DFT results

B3LYP+SOC gives ZrMnCoGe (F-43m) (+1.5% biaxial strain parallel to (001)) a volume of 14.2 Å³/atom.
r²SCAN predicts that fct CoPt has a volume of 13.3 Å³/atom. In experiments on it, the volume is 13.34 Å³/atom (diffraction).
LC-ωPBE gives Pb3Sn2S2Se3 (R3m) a volume of 27.7 Å³/atom.
OFR2 predicts that BaCdPt2Ga (I-4m2) has a volume of 22.1 Å³/atom.
rigid-ion Morse (force field) gives Ba8SiGe3O16 (Pm) a volume of 17.3 Å³/atom.
LDA gives TiNi2P2 (I4/mmm) a volume of 11.8 Å³/atom.
PBEsol predicts that Mg3Cd2O5 (Immm) has a volume of 10.9 Å³/atom.
LDA gives Ga2TeS (P6_3mc) a volume of 24.7 Å³/atom.